InP, (110) film, about 8 Å thick, with Y for the outermost In | r2SCAN meta-GGA | electron affinity: 3.77 eV
WSeTe [P-3m1, #164], 2D sheet, 3L | DFT-LDA (remark: doubtful) | electron affinity: 3.70 eV
CdBiS₂Cl [Pnma, #62] | SevenNet-0 (machine-learned potential) | volume: 25.0 Å³ per atom [lab value: volume = 23.76 Å³/atom (293 K, diffraction)]
HfZr₂S₄Se₂ [Cm, #8] | PBE+D3(BJ) | density: 5.269 g/cm³ | mean distance to the nearest neighbour: 2.571 Å | lattice constant a: 13.34 Å | lattice constant b: 3.660 Å | lattice constant c: 8.629 Å | β of the conventional cell: 104.4 °